Task: estimate the DFT (PBEsol) result for K₃Na₂Cl₅ (potassium sodium chloride) in Immm, #71 (ε = +1% along [010], all other strain components zero).
Answer: calculated Eg (direct) 4.937 eV

Task: estimate the HSE06@PBE result for LuAlO₃ (lutetium aluminum oxide) in R3c, #161 (-0.8% (0001) biaxial strain).
Answer: calculated Eg (direct) 7.240 eV

Task: estimate the DFT-LDA result for Co2GeSi in P4/mmm (at 8 GPa).
Answer: density of states within about 0.2 eV of the Fermi energy 0.700 states/eV per atom, Fermi velocity averaged over the Fermi surface 3.007 10⁵ m/s, spin polarisation near the Fermi level 1.95 % and largest local spin magnetic moment μ_spin 0.344 μB

Q: What does DFT (PBEsol) give for Ge₃SiO₈ in R3̄, #148 (-3% (101̄0) biaxial strain)?
A: The average volume per atom is 8 Å^3/atom.

Task: estimate the HSE06@PBE result for antifluorite Be₂C (+0.8% (110) biaxial strain).
Answer: calculated Eg (direct) 4.903 eV

Task: estimate the DFT (PBE) result for intermetallic IrCoAl₂ in P4/mmm, #123 (ε = +3.6% along [001], all other strain components zero).
Answer: net spin moment 0.1 μB per atom

Q: What does PBE+D3(BJ) give for K₂ZnSiH₈ in P3m1, #156?
A: The electron band mass is 0.88 mₑ.

Q: What does MACE-MPA-0 (machine-learned potential) give for Sr₃NbTi₂O₉ (strontium niobium titanium oxide) in P4/mmm, #123 (-4.5% (001) biaxial strain)?
A: The average volume per atom is 12 Å^3/atom.

Measurements on GeO2 (rutile, P42/mnm) at ambient pressure find a band gap of 4.68 eV.
Task: estimate the HSEsol result for β-quartz GeO₂ in P6₂22, #180 (at 6 GPa).
Answer: calculated Eg (direct) 5.011 eV

Task: estimate the MACE-MPA-0 (machine-learned potential) result for In2GaP3 in P3m1 (+3.6% shear strain between [1-100] and [11-20]).
Answer: energy relative to the unstrained structure 3.376 meV atom⁻¹ and tangential stress 1.211 GPa

In experiments on PtS2 (P-3m1), the band gap is 0.7 eV (powder, quoted from Hulliger).
Q: What does rev-vdW-DF2 give for 1T-PtS2 in P-3m1?
A: The calculated band gap is 0.2 eV.

Task: estimate the PET-OMat-S (machine-learned potential) result for Sn₃Ge₂SiN₈ in C2/m, #12.
Answer: frequency of the lowest Γ-point optical mode (negative values denote imaginary frequencies) 128.6 cm⁻¹